Calculated properties

MoTiS4 (P2/m) ((001) plane strained biaxially by +3%) was studied in PBE+D3(BJ), where its DOS within ~0.2 eV of E_F equals 0.634 states/eV per atom, its total energy per atom referenced to zero strain equals 16.05 meV per atom and its mean in-plane stress σ_∥ (positive = tensile) equals 4.752 GPa.
MgCaS2 (R-3m) (in the SrMgS2 lattice) was studied in HSE06@PBE, where its calculated band gap equals 4.14 eV.
TiKS2 (R-3m) was studied in PBE, where its magnetization M equals 0.24 μB/atom.
Within r2SCAN+D3(BJ), BaS2 (Cmmm) is found to have a structural energy difference relative to the I4/mmm form of 15.38 meV per atom.
Within PET-OMAD-S (machine-learned potential), ordered TiSi0.5Ge0.5 (C2/m) (+1.8% [001]/[010] shear strain) is found to have a total energy per atom referenced to zero strain of 0.971 meV per atom and a shearing stress of 1.142 GPa.
In experiments on unstrained TiSrO3 (Pm-3m), the electronic permittivity is 6.2 (from n squared) and the refractive index is 2.4028 (at 600 nm). In experiments on unstrained TiSrO3 (phase not stated), the size of the birefringence is 0.001 (single crystal, 99% 18O-substituted, ferroelectric, approximate low-temperature maximum, zero field, rotating analyzer). cubic TiSrO3 (Pm-3m) ((001) plane strained biaxially by +2%) was studied in PBEsol, where its lowest zone-center optical phonon frequency (negative if imaginary) equals -193.7 cm^-1, its relative permittivity ε_r (electronic contribution, averaged over directions) equals 6.373, its polarization-averaged long-wavelength refractive index equals 2.525 and its optical anisotropy Δn (n_e − n_o) equals 0.035.
Within GW (G₀W₀@PBE), FeNbSb half-Heusler is found to have a calculated smallest valence-to-conduction band gap at the same k-point of 0.800 eV.
Within PBE+D3(BJ), Al3B3N4P2 (Amm2) (remark: doubtful) is found to have an enthalpy of formation of -0.49 eV per atom.
TaWSi4 (Cmme) was studied in r2SCAN, where its density equals 9.463 g/cm³, its avg. NN distance r_NN equals 2.633 Å, its a-axis length equals 4.592 Å, its b equals 7.962 Å, its length of lattice vector c equals 9.159 Å and its average of the 10 shortest interatomic distances from the Ta site equals 2.656 Å.
Experiment gives unstrained Mn3O4 (I41/amd) a volume of 11.16 Å³/atom (diffraction). Mn3O4 (Fdd2) (-0.8% uniaxial strain along [001]) was studied in PET-OMat-S (machine-learned potential), where its volume per atom equals 11.9 Å3/atom.
ordered Sc0.5Al0.5N (P4/mmm) ((100) plane strained biaxially by +1.6%) was studied in PBEsol, where its total energy per atom referenced to zero strain equals 8.280 meV per atom and its mean in-plane stress σ_∥ (positive = tensile) equals 8.162 GPa.
Within PBEsol, MnPt5Ni6 (P4/mmm) (-1% biaxial strain in the (001) plane) is found to have a calculated band gap of 0.00 eV.
Within SevenNet-l3i5 (machine-learned potential), CuBiBr4 (Cmmm) (remark: doubtful: it relaxed to a cell whose proportions differ from the given one's by over 8%) is found to have a volume per atom of 35.4 Å3/atom.
In the lab, unstrained Ge (Fd-3m) shows a volume of 22.63 Å³/atom (298 K, diffraction). Within PBEsol, 4H-Ge (P63/mmc) ((10-10) plane strained biaxially by +3%) is found to have a volume per atom of 24.0 Å3/atom.
In experiments on unstrained ZrO2 (tetragonal, P42/nmc), the band gap is 5.8 eV. Within PBE, ZrO2 (P42/nmc) ((001) plane strained biaxially by -1%) is found to have a calculated band gap of 4.11 eV.
Pt4MgLi (P-6) was studied in MACE-MPA-0 (machine-learned potential), where its enthalpy of formation equals -0.53 eV per atom.
Measurements on Mg0.5Zn0.5O (alloy, P63mc) find a band gap of 4.5 eV (film). Within HSE06@PBE, ordered Mg0.5Zn0.5O (Ama2) is found to have a calculated band gap of 3.55 eV.
Within LDA, rock-salt VO (Fm-3m) (remark: doubtful: the cell is unstable against strain in DFT) is found to have a C11 of 575.6 GPa, a C12 of 163.2 GPa and a C44 of -68.31 GPa.
ZnGeN2 (R-3m) was studied in PBEsol (remark: doubtful), where its static dielectric constant ε_0 equals 57.2.
Ga6P4SbAs (Pm) ((001) plane strained biaxially by -2.4%) was studied in LDA, where its m_h* (harmonic average over directions) equals 0.166 m0.
Within r2SCAN, SnCuAg (I4mm) (under an applied pressure of 8 GPa) is found to have a DOS within ~0.2 eV of E_F of 0.255 states/eV per atom and an average electron speed at the Fermi level of 10.94 10⁵ m/s.
Within PBE, a sheet of HfZrO4 (+2% uniaxial strain in its plane, at right angles to a shortest lattice vector, other dimensions held) is found to have an ionisation energy of 7.71 eV.
Within PBE, ordered Co2Ge0.5Si0.5 (P-6m2) (under an applied pressure of 2.5 GPa) is found to have a DOS within ~0.2 eV of E_F of 0.952 states/eV per atom.
In the lab, HfO2 (P21/c) shows a shear modulus of 109.2 GPa (powder, sonic resonance at room temperature). In the lab, HfO2 (monoclinic, P21/c) shows a Young's modulus of 246 GPa (ceramic, 298 K). rutile HfO2 was studied in MACE-MPA-0 (machine-learned potential), where its G_VRH equals 103.4 GPa, its Hill-averaged Young's modulus equals 266.6 GPa, its C11 equals 265.3 GPa, its C12 equals 177.0 GPa, its C13 equals 148.2 GPa and its C33 equals 455.3 GPa.